compound; symmetry; case; experiment; functional; remark; formation energy [eV per atom]
AlGaSnBi₂; P4/mmm, no. 123; periodic 2/2 multilayer; -; PBEsol; -; 0.13
NbMnFe; Imma, no. 74; -; -; PBEsol; -; -0.20
Ti₃Zn; Pm3̄m, no. 221; -; -; LDA; doubtful: it includes the strain energy of another functional's geometry; -0.13
B2 rhodium aluminide; Pm3̄m, no. 221; -; formation enthalpy = -212.7 kJ/mol, or -1.102 eV/atom (powder, direct synthesis calorimetry); PET-MAD-S 1.6 (machine-learned potential); -; -1.17
SrYO₂I; I4mm, no. 107; -; -; PBEsol; -; -2.90
L12 TiIr₃; -; -; -; LDA; -; -0.74
SrNiPtGe; P2/m; 1 + 1 superlattice; -; PBEsol; -; -0.56
W₂HfVS₈; Pmm2, no. 25; periodic 1/1 multilayer; -; r²SCAN+rVV10; doubtful: it includes the strain energy of another functional's geometry; -1.07
Ba₃PtPd₄Au₄; C2/m, no. 12; periodic 1/1 multilayer; -; HSE06; -; -0.68
VW₃; Immm, no. 71; -; -; r2SCAN; -; -0.09
TiTaRe2Mo2; Pm; 2 + 2 superlattice; -; TM; doubtful: it includes the strain energy of another functional's geometry; -0.04
Ta2RhCu5; Amm2; -; -; HSE06; doubtful: it includes the strain energy of another functional's geometry; 0.05